rutile FeF2 [P4_2/mnm, no. 136]
functional: PET-OMat-S (machine-learned potential)
V/N: 13 A^3/atom
expt.: volume 12.17 Å³/atom (diffraction)

orthorhombic ordered Ta0.2Nb0.8N [Amm2, no. 38], +1.6% biaxial strain in the (010) plane
functional: GGA-PBEsol
V/N: 11 A^3/atom

hexagonal LiFeO2 [P6_3mc, no. 186], +1.5% biaxial strain in the (0001) plane
functional: rigid-ion Morse (force field)
remark: not the ground state
strain energy: 5.114 meV/atom
mean in-plane stress (negative in compression): 6.196 GPa

In5AlN6 [P31m]
functional: SCAN
theoretical lowest direct band-gap energy E_dir: 0.577 eV

Bi2SbGaTe6 [Cm], -0.75% biaxial strain in the (100) plane
functional: rev-vdW-DF2
strain energy: 0.695 meV/atom
mean in-plane stress (negative in compression): -0.423 GPa

Bi2Te2Se, isolated sheet, +3% biaxial strain in its plane
functional: HSE06@PBE
remark: doubtful
EA: 5.1 eV

cubic KTaO3, -3% uniaxial strain along [111]
functional: rVV10
remark: doubtful: the result may have an error that comes from the set-up or the analysis
effective mass of electrons: 0.41 m_e
expt.: unstrained KTaO3 (perovskite, Pm-3m): electron mass 0.69 m_e

InB2Sb3 [P3m1], at 1.5 GPa
functional: GGA-PBEsol
remark: doubtful
DOS near EF (about ±0.2 eV): 0.334 states/eV per atom

cubic KAgSiF6 [F-43m, no. 216]
functional: GGA-PBE
lattice parameter a: 8.377 Å
density: 3.266 g/cc
average distance from each atom to its closest neighbor: 1.944 Å

Mg2TeSe [P-6m2]
functional: PET-OMat-S (machine-learned potential)
remark: without LO-TO splitting
highest phonon wavenumber at q = 0 (without LO–TO splitting): 327 1/cm

hexagonal Ta2NbC3 [P-62m, no. 189]
functional: r²SCAN
V/N: 12 A^3/atom

orthorhombic Pt3Pd [Cmmm, no. 65], +1% uniaxial strain along [100]
functional: GGA-PBEsol
DOS near EF (about ±0.2 eV): 1.816 states/eV per atom
strain energy: 0.740 meV/atom
uniaxial stress (tension positive): 1.585 GPa

tetragonal RbLaRu2O6 [P4/mmm, no. 123]
functional: MACE-MPA-0 (machine-learned potential)
formation energy per atom: -1.8 eV atom⁻¹

cubic ZrOS [F-43m, no. 216]
functional: r²SCAN
frequency of the lowest Γ-point optical mode (negative values denote imaginary frequencies): 49.61 1/cm

tetragonal RuNiCu [I4mm, no. 107], +1.5% uniaxial strain along [100]
functional: revTPSS
DOS near EF (about ±0.2 eV): 1.283 states/eV per atom
average Fermi velocity: 2.734 10⁵ m/s

tetragonal PbOS [P4/nmm, no. 129]
functional: PBE+D3(BJ)
formation energy per atom: -0.3 eV atom⁻¹

tetragonal Ni4AgCuSn2 [P4/mmm, no. 123]
functional: SevenNet-l3i5 (machine-learned potential)
remark: doubtful: it relaxed to a cell whose proportions differ from the given one's by over 8%
stiffness matrix element C44: 55.82 GPa
isotropic Poisson ratio (VRH): 0.385
longitudinal wave velocity of the polycrystalline aggregate: 4.427 km s⁻¹
S-wave velocity of the polycrystalline material: 1.914 km s⁻¹
Debye temperature ΘD from the average sound velocity: 266.3 K

orthorhombic YAlGe [Cmcm, no. 63]
functional: WC
DOS near EF (about ±0.2 eV): 0.263 states/eV per atom

monoclinic ordered Ta0.5Nb0.5Si2 [P2, no. 3]
functional: r²SCAN
formation energy per atom: -0.5 eV atom⁻¹

orthorhombic BN [Fmm2, no. 42]
functional: rev-vdW-DF2
remark: without LO-TO splitting
highest phonon wavenumber at q = 0 (without LO–TO splitting): 1347 1/cm
expt.: BN (hexagonal, AA' stacking, P63/mmc): highest zone-centre phonon 1367 cm⁻¹ (infrared spectroscopy)

monoclinic TaPtSe4 [P2/m, no. 10]
functional: LDA
DOS near EF (about ±0.2 eV): 0.563 states/eV per atom

cubic Mg2Sb [Fm-3m, no. 225]
functional: GGA-PBEsol
remark: without LO-TO splitting
highest phonon wavenumber at q = 0 (without LO–TO splitting): 187 1/cm

1T-PtSe2
functional: vdW-DF-cx
DOS near EF (about ±0.2 eV): 0.248 states/eV per atom
average Fermi velocity: 4.647 10⁵ m/s

Ba3Al2TiO8 [Cm]
functional: MACE-MPA-0 (machine-learned potential)
formation energy per atom: -2.9 eV atom⁻¹